DFT results

ZrSi3O8 (space group Fmm2) (+3% (100) biaxial strain) was studied in AM05, where its cell volume per atom equals 21.4 Å^3/atom.
Au4InSb (space group R3) was studied in GGA-PBEsol, where its ΔH_f equals -0.04 eV per atom.
Within r²SCAN, PtMnO4 (space group Cmmm) is found to have a net spin moment of 0.53 μB/atom.
Within GGA-PBEsol, Hf3MoSi4 (space group Pm) is found to have a density of states within about 0.2 eV of the Fermi energy of 0.533 states/eV per atom, a spin polarization near the Fermi level of 9.41 % and a largest local magnetic moment (spin contribution) of 0.316 μ_B.
Ca2CdSnS4 (space group P4/mmm) was studied in GGA-PBE, where its cell volume per atom equals 23.2 Å^3/atom.
Measurements on KThCuS3 (Cmcm) find a = 4.076, b = 13.864, c = 10.541 Å (on the paper's own axes). KThCuS3 (space group Cmcm) was studied in r²SCAN, where its lattice constant a equals 4.084 Å, its unit-cell parameter b equals 13.93 Å, its cell parameter along the c axis equals 10.60 Å, its ρ equals 4.749 g/cc and its average nearest-neighbour interatomic distance equals 2.565 Å.
MoCrO3S3 (space group Pm) was studied in PET-OMAD-S+D3(BJ) (machine-learned potential), where its Voigt–Reuss–Hill shear modulus equals 5.51 GPa, its polycrystalline Young's modulus (Hill) equals 14.30 GPa and its polycrystalline Poisson's ratio ν (Hill average) equals 0.297.
Within GGA-PBEsol, MnN2O6 (space group Pa-3) (+2% uniaxial strain along [111], other dimensions held) is found to have a reciprocal of the direction-averaged inverse hole effective mass of 3.590 m₀, a largest local magnetic moment (spin contribution) of 4.494 μ_B, a ΔE vs. the undeformed cell of 0.395 meV/atom and a tension-positive uniaxial stress of 1.134 GPa.
Within PW91, Au2AlSn (space group P-6m2) is found to have a density of states within about 0.2 eV of the Fermi energy of 0.293 states/eV per atom and a ⟨v_F⟩ of 10.48 10⁵ m/s.
Within PET-OMAD-S (machine-learned potential), PtCdSeTe (space group P4/mmm) is found to have a bulk elastic modulus of 97 GPa.
Within MACE-MPA-0 (machine-learned potential), GeY2S4 (space group I-4m2) is found to have a lowest zone-center optical phonon frequency (negative if imaginary) of -109.9 1/cm.
SrCd3O4 (space group R-3m) was studied in GGA-PBEsol, where its theoretical VBM–CBM gap equals 0.44 eV.
Sr2TiNbO6 (space group P4/mmm) (-3% (001) biaxial strain) was studied in MACE-MPA-0 (machine-learned potential), where its cell volume per atom equals 12.4 Å^3/atom.
Sc3CoC4 (space group Immm) was studied in PET-OMat-S (machine-learned potential), where its ΔH_f equals -0.51 eV per atom.
Within HSE06@PBE, Mg3Cd3Zn2S8 (space group C2/m) (at 3 GPa) is found to have a theoretical minimum direct band gap of 1.990 eV.
Rh3Si2 (space group P-3m1) (-1.5% biaxial strain in the (10-10) plane) was studied in GGA-PBEsol, where its density of states within about 0.2 eV of the Fermi energy equals 0.235 states/eV per atom, its ΔE vs. the undeformed cell equals 6.608 meV/atom and its mean biaxial stress (tension positive) equals -5.040 GPa.
Within DFT-LDA, a nanosheet of AlNbAs2Br2 (biaxially strained in plane by -1.6%) is found to have a theoretical minimum direct band gap of 0.667 eV.
Ti4AlN3 (space group P6_3/mmc) was studied in GGA-PBE, where its lowest zone-center optical phonon frequency (negative if imaginary) equals 67.23 1/cm.
Within GGA-PBE, TaNbC2 (space group R-3m) is found to have a lattice constant a of 3.169 Å, a cell parameter along the c axis of 31.04 Å, a ρ of 10.99 g/cc and an average nearest-neighbour interatomic distance of 2.234 Å.
cubic perovskite cesium lead bromide (+1.6% strain applied along the [111] axis) was studied in GGA-PBE, where its theoretical minimum direct band gap equals 1.783 eV.
MnFeCo (space group I4mm) (-2% strain applied along the [100] axis) was studied in GGA-PBE, where its density of states within about 0.2 eV of the Fermi energy equals 1.170 states/eV per atom, its ⟨v_F⟩ equals 2.807 10⁵ m/s, its spin polarization near the Fermi level equals 34.96 % and its largest local magnetic moment (spin contribution) equals 2.331 μ_B.
Cd4Pb2S3Se3 (space group P3m1) was studied in GGA-PBEsol, where its cell volume per atom equals 29.2 Å^3/atom.
Within GGA-PBEsol, lithium niobite (LiNbO2) (space group P6_3/mmc) is found to have a reciprocal of the direction-averaged inverse hole effective mass of 0.637 m₀.
B2CTe (space group P3m1) was studied in DFT-LDA, where its lowest zone-center optical phonon frequency (negative if imaginary) equals 126.2 1/cm.